gallium nitride, +3% (11-20) biaxial strain; SCAN; calculated band gap: 1.67 eV [observed: unstrained GaN (2H, P63mc): band gap = 3.44 eV (direct)]
Nb1 O6 Sr2 Zr1 (No. 87), -1.2% (100) biaxial strain; CHGNet 0.3.0 (machine-learned potential); energy relative to the unstrained cell: 2.241 meV/atom; mean in-plane stress, positive in tension: -2.206 GPa
In2ScAlN4 (P3m1); GGA-PBE; elastic constant C13: 96.24 GPa; elastic constant C33: 219.5 GPa; elastic constant C44: 50.85 GPa
CsLiTa2O6 (Fm-3m); MACE-MPA-0 (machine-learned potential); volume: 13.4 Å³/atom
C1 Mo1 Si1 Zr1 (No. 160); r²SCAN; density of states within about 0.2 eV of the Fermi level: 0.299 states/eV per atom; mean Fermi velocity: 2.996 10⁵ m/s
As1 Cu1 H2 O4 (No. 33), under uniaxial strain of -1.5% in the [010] direction, other dimensions fixed; GGA-PBE; energy relative to the unstrained cell: 0.309 meV/atom; uniaxial stress, positive in tension: -0.591 GPa
B2 N1 P1 (No. 156), uniaxially strained by -0.5% along [1-100]; MACE-MPA-0 (machine-learned potential); volume: 9.0 Å³/atom
ScGa2BN4 (P3m1); GGA-PBE; calculated smallest direct gap: 2.608 eV
Mg2 O3 Zn1 (No. 12), -2% (001) biaxial strain; GGA-PBEsol (remark: doubtful); hole mass (harmonic mean over directions): 1.447 m_e
Ag2NiSn (Fm-3m), on the lattice of Cu2NiSn; GGA-PBE; mean distance to the nearest neighbour: 2.634 Å; mean distance from the Ag site to its 8 nearest neighbours: 2.634 Å
Cl2 Cu1 Na1 (No. 166), fixed NaCuBr₂ cell; r²SCAN (remark: doubtful); hole mass (harmonic mean over directions): 3.520 m_e
LaAlNb2O8 (Cm); r²SCAN; density: 4.587 g/cm³; mean distance to the nearest neighbour: 1.910 Å; lattice constant a: 12.75 Å; lattice constant b: 3.863 Å; lattice constant c: 7.557 Å; β of the conventional cell: 111.0 °
Al2 In1 P2 Sb1 (No. 156), fixed InAl₂P₂As cell; r2SCAN+D3(BJ)-ATM; lowest optical phonon at the zone centre (negative if imaginary): 39.80 cm⁻¹
lithium fluoride; GGA-PBE; mean electronic relative permittivity: 2.045; long-wavelength refractive index (mean over directions): 1.430; birefringence (extraordinary less ordinary index): 0.000 [observed: electronic permittivity = 1.9 (table mostly at 300 K), refractive index = 1.392 (at 632.8 nm)]
C1 Ta1 W1 (No. 156); r²SCAN; density of states within about 0.2 eV of the Fermi level: 0.316 states/eV per atom; mean Fermi velocity: 6.983 10⁵ m/s
Re1 S1 Se1 (No. 160), fixed HfSSe cell; rev-vdW-DF2; bulk modulus: 20 GPa
C7 Sn1 (No. 8); GGA-PBEsol; density: 4.083 g/cm³; mean distance to the nearest neighbour: 1.531 Å; lattice constant a: 9.244 Å; lattice constant b: 2.529 Å; lattice constant c: 7.589 Å; β of the conventional cell: 111.6 °
Si1 Sn1 (No. 186), uniaxially strained by +1% along [1-100]; GGA-PBEsol; volume: 27.1 Å³/atom
Al3 Ba3 Ge2 Si1 (No. 155), +4.5% (0001) biaxial strain; GGA-PBE; volume: 30.3 Å³/atom
Mg1 O6 Sn1 Zn3 (No. 160); LAK (remark: doubtful: it includes the strain energy of another functional's geometry); formation energy: -1.95 eV/atom
Al1 As4 Ga2 In1 (No. 6), uniaxially strained by +2.4% along [010]; GGA-PBEsol; longest distance from As to its first shell of neighbours: 2.622 Å; mean transverse strain: -0.609 %
Mg3Se2Te (P3m1), +1.5% biaxial strain in the (0001) plane, other dimensions held; WC; calculated band gap: 1.69 eV
C1 Si3 (No. 115), +2.4% (001) biaxial strain; Tersoff (force field); lowest optical phonon at the zone centre (negative if imaginary): 332.4 cm⁻¹
Al1 As1 Ga1 N1 (No. 156); GGA-PBEsol; volume: 16.3 Å³/atom
ZrPdNi2Si4 (Pm); PET-OMat-S (machine-learned potential); bulk modulus: 137 GPa
Co4 Rh1 (No. 166); PET-OMat-S (machine-learned potential); lowest optical phonon at the zone centre (negative if imaginary): 81.61 cm⁻¹
Ba3 Hf1 O9 Ti2 (No. 38), uniaxially strained by -1.2% along [001]; GGA-PBEsol; calculated band gap: 2.50 eV
C1 N1 Ti1 V1 (No. 156); GGA-PBEsol; volume: 9.3 Å³/atom
Ge1 Hf1 N8 Si4 (No. 160); PBE0@PBE; calculated smallest direct gap: 3.590 eV
Y3ScO6 (P3m1); r²SCAN; lattice constant a: 3.599 Å; lattice constant c: 11.53 Å; density: 5.234 g/cm³; mean distance to the nearest neighbour: 2.219 Å; shortest distance from Sc to another atom: 2.098 Å
iridium; r²SCAN; volume: 14.3 Å³/atom [observed: volume = 14.15 Å³/atom (diffraction)]
Hf2ZrMoN4 (Pmm2); MACE-MPA-0 (machine-learned potential); formation energy: -1.43 eV/atom